DFT results

Q: What does HSE12s give for the (010) face of Sc<sub>4</sub>ZrN<sub>5</sub> (space group Immm, no. 71) (4.5 Å thick film)?
A: The theoretical band gap is 0.0 eV.

Task: estimate the MVS result for ScSb<sub>3</sub>Se<sub>4</sub>Te<sub>2</sub> (space group Pm, no. 6).
Answer: theoretical band gap 1.0 eV

Q: What does r2SCAN+rVV10 give for the (100) face of HfCoSi (space group P4/nmm, no. 129) (9.2 Å thick film)?
A: The theoretical band gap is 0.0 eV.

Task: estimate the PBEsol+DMFT result for ordered Ta<sub>0.5</sub>Nb<sub>0.5</sub>S<sub>2</sub> (space group C2/m, no. 12).
Answer: theoretical band gap 0.0 eV

Task: estimate the DFT-HSE06 result for WO<sub>2</sub> (space group Fddd, no. 70).
Answer: theoretical band gap 0.0 eV

Task: estimate the DFT (LDA) result for Cd<sub>2</sub>MgS<sub>3</sub> (space group Cc, no. 9).
Answer: theoretical band gap 1.5 eV

Q: What does HSE03 give for HfRhPdSn (space group F-43m)?
A: The theoretical band gap is 0.0 eV.

Q: What does DFT-HSE06 give for the (11-20) face of Y<sub>2</sub>NiAs<sub>2</sub> (space group P6<sub>3</sub>/mmc, no. 194) (8.1 Å thick film)?
A: The theoretical band gap is 0.6 eV.

Task: estimate the r2SCAN+SOC result for the (010) face of Y<sub>3</sub>Ir (space group Pnma, no. 62) (4.6 Å thick film).
Answer: theoretical band gap 0.0 eV
In experiments on bulk Y3Ir (Pnma), the band gap is 0 eV (metallic, no gap).

Q: What does DFT-PBEsol give for the (001) surface of ScZr8 (space group I4/mmm) (4.4 Å film)?
A: The theoretical band gap is 0.0 eV.

Q: What does DFT-PBEsol give for the (001) face of RbInPo (space group Cmcm, no. 63) (8.3 Å thick film)?
A: The theoretical band gap is 0.6 eV.

Q: What does GW (G0W0@r2SCAN) give for the (010) face of PbSnSTe (space group P2<sub>1</sub>/m, no. 11) (4.3 Å thick film)?
A: The theoretical band gap is 2.4 eV.

Q: What does DFT-HSE06 give for Sc<sub>6</sub>GeTe<sub>4</sub>S (space group C2/m, no. 12)?
A: The theoretical band gap is 0.0 eV.

Q: What does DFT-r2SCAN give for the (110) face of NiCuAl<sub>2</sub> (space group P4/mmm, no. 123) (4.1 Å thick film)?
A: The theoretical band gap is 0.0 eV.

Q: What does HISS give for the (11-20) face of TlGeSbBr<sub>6</sub> (space group P312, no. 149) (14.3 Å thick film) (remark: doubtful: the cells may differ in a second way, such as a distortion that only some of them made, so their differences needn't come from the stated change)?
A: The theoretical band gap is 3.4 eV.

Q: What does rev-vdW-DF2 give for CsRb<sub>2</sub>K<sub>2</sub>LiBi<sub>2</sub> (space group R-3m, no. 166)?
A: The theoretical band gap is 0.2 eV.